Compound, Space group, Method, Average volume per atom [Å³/atom], observed
indium monosulfide (InS), I4/mcm, revPBE+D3, 26.2, InS (Pnnm): volume = 23.29 Å³/atom (diffraction)
Na2SbNbO6, P4/mmm, DFT (PBE), 12.4, -